First-principles data

MoPd4 in I4/mmm, tetragonal; r²SCAN; electronic density of states near the Fermi level (within about 0.2 eV) 0.918 states/eV per atom
MnAl in Pm-3m, +1.5% uniaxial strain along [111]; PBEsol+SOC; electronic density of states near the Fermi level (within about 0.2 eV) 1.052 states/eV per atom; highest spin moment of any atom 1.855 Bohr magnetons; maximum on-site orbital magnetic moment (absolute value) 0.040 Bohr magnetons; vs measured: unstrained MnAl (τ, P4/mmm): ordered moment 1.94 μB (for Mn)
Ag4SnBi in F-43m, cubic; r²SCAN; electronic density of states near the Fermi level (within about 0.2 eV) 0.362 states/eV per atom
Nb5O2 in I4/mmm, tetragonal; HISS; electronic density of states near the Fermi level (within about 0.2 eV) 0.421 states/eV per atom
Ti5Cr in Cmmm, orthorhombic, +3% [001]/[010] shear strain; GGA-PBEsol; electronic density of states near the Fermi level (within about 0.2 eV) 1.302 states/eV per atom; strain energy per atom 1.879 meV/atom; shear stress component 1.319 GPa
ZrNbSiGe in Pmmm; GGA-PBEsol; electronic density of states near the Fermi level (within about 0.2 eV) 0.574 states/eV per atom; mean Fermi velocity ⟨v_F⟩ 5.221 10⁵ m/s
Fe7Ru in Fm-3m; OFR2; electronic density of states near the Fermi level (within about 0.2 eV) 1.369 states/eV per atom; spin polarisation near the Fermi level -40.49 %; highest spin moment of any atom 2.849 Bohr magnetons
UGe2 in Cmmm, +1.5% biaxial strain in the (100) plane; GGA-PBEsol; electronic density of states near the Fermi level (within about 0.2 eV) 1.723 states/eV per atom; spin polarisation near the Fermi level 59.32 %; highest spin moment of any atom 1.445 Bohr magnetons; strain energy per atom 3.993 meV/atom; mean biaxial stress (tension positive) 2.030 GPa; vs measured: unstrained UGe2 (orthorhombic, Cmmm): ordered moment 1.5 μB (single crystal, for U)
VCrMnGe in F-43m; LDA; electronic density of states near the Fermi level (within about 0.2 eV) 1.088 states/eV per atom; mean Fermi velocity ⟨v_F⟩ 2.263 10⁵ m/s; highest spin moment of any atom 0.000 Bohr magnetons; spin polarisation near the Fermi level -49.73 %
1T-PdTe2, +2.25% [0001]/[1-100] shear strain; AM05; electronic density of states near the Fermi level (within about 0.2 eV) 0.501 states/eV per atom; mean Fermi velocity ⟨v_F⟩ 6.334 10⁵ m/s; strain energy per atom 0.669 meV/atom; shear stress component 0.507 GPa
I in I4/mmm, tetragonal; HSE; electronic density of states near the Fermi level (within about 0.2 eV) 0.417 states/eV per atom
CoNi4Al5 in P3m1, trigonal; HSE; electronic density of states near the Fermi level (within about 0.2 eV) 0.305 states/eV per atom; spin polarisation near the Fermi level -17.42 %; highest spin moment of any atom 1.818 Bohr magnetons
Ba2SrRhSe6 in Fm-3m; TM; electronic density of states near the Fermi level (within about 0.2 eV) 1.193 states/eV per atom; spin polarisation near the Fermi level -29.13 %; highest spin moment of any atom 0.361 Bohr magnetons
Hf2IrPtCu2Al2 in P-4m2, tetragonal; LDA (VWN); electronic density of states near the Fermi level (within about 0.2 eV) 0.504 states/eV per atom
ordered W0.25Mo0.75N in C2/m, monoclinic; r²SCAN; electronic density of states near the Fermi level (within about 0.2 eV) 0.412 states/eV per atom
Ni4BPb in P4/mmm, tetragonal; WC; electronic density of states near the Fermi level (within about 0.2 eV) 0.657 states/eV per atom
TiAgZn2 in Fm-3m, cubic; HSE; electronic density of states near the Fermi level (within about 0.2 eV) 0.501 states/eV per atom; mean Fermi velocity ⟨v_F⟩ 4.304 10⁵ m/s; G_VRH 42.49 GPa; Hill-averaged Young's modulus 112.9 GPa; C11 136.6 GPa; C12 96.17 GPa
CaMgZn2Al2 in P-3m1, trigonal; HSEsol; electronic density of states near the Fermi level (within about 0.2 eV) 0.286 states/eV per atom
rhombohedral Po; GGA-PBEsol; electronic density of states near the Fermi level (within about 0.2 eV) 0.572 states/eV per atom; mean Fermi velocity ⟨v_F⟩ 15.86 10⁵ m/s
SbB3N4 in Cm, monoclinic; GGA-PBEsol; electronic density of states near the Fermi level (within about 0.2 eV) 0.158 states/eV per atom
Co2Hf3Ge4 in C2/m, monoclinic; GGA-PBEsol; electronic density of states near the Fermi level (within about 0.2 eV) 0.591 states/eV per atom
rutile VO2 in P42/mnm, +1.12% shear strain between [110] and [001]; MS-B86bl; electronic density of states near the Fermi level (within about 0.2 eV) 0.437 states/eV per atom; spin polarisation near the Fermi level 100 %; highest spin moment of any atom 1.124 Bohr magnetons
Heusler UNi2In; r²SCAN; electronic density of states near the Fermi level (within about 0.2 eV) 1.391 states/eV per atom; mean Fermi velocity ⟨v_F⟩ 1.962 10⁵ m/s
HfIr5Sn4 in P4/mmm, tetragonal, keeping the HfIr5Al4 lattice; GGA-PBEsol; electronic density of states near the Fermi level (within about 0.2 eV) 0.805 states/eV per atom
Ni2Ge in P-62m, hexagonal, +1% (0001) biaxial strain; r²SCAN; electronic density of states near the Fermi level (within about 0.2 eV) 0.370 states/eV per atom; strain energy per atom 1.593 meV/atom; mean biaxial stress (tension positive) 2.108 GPa
TiNbCo5Ni in Pmm2, orthorhombic, keeping the TiNbCo5Al lattice; MS1 (remark: doubtful: the cells may be in different spin or electronic states, so their differences needn't come from the stated change); electronic density of states near the Fermi level (within about 0.2 eV) 0.344 states/eV per atom
Ti5MoRu4 in P4/mmm, +3% shear strain between [001] and [110]; r²SCAN; electronic density of states near the Fermi level (within about 0.2 eV) 0.497 states/eV per atom; strain energy per atom 2.985 meV/atom; shear stress component 2.255 GPa
PdCo2Sn4 in C2/m, monoclinic; HISS; electronic density of states near the Fermi level (within about 0.2 eV) 0.337 states/eV per atom
NbRu5Al4 in P4/mmm, tetragonal, external pressure of 3 GPa; r²SCAN; electronic density of states near the Fermi level (within about 0.2 eV) 0.575 states/eV per atom
Cr4CoNiB4 in Pmmm, -2% biaxial strain in the (100) plane; OFR2; electronic density of states near the Fermi level (within about 0.2 eV) 0.675 states/eV per atom
Sr2IrCu in R3m, rhombohedral; r²SCAN; electronic density of states near the Fermi level (within about 0.2 eV) 0.563 states/eV per atom; mean Fermi velocity ⟨v_F⟩ 2.579 10⁵ m/s
PdCu2Cd2 in R-3m; HSE03; electronic density of states near the Fermi level (within about 0.2 eV) 0.267 states/eV per atom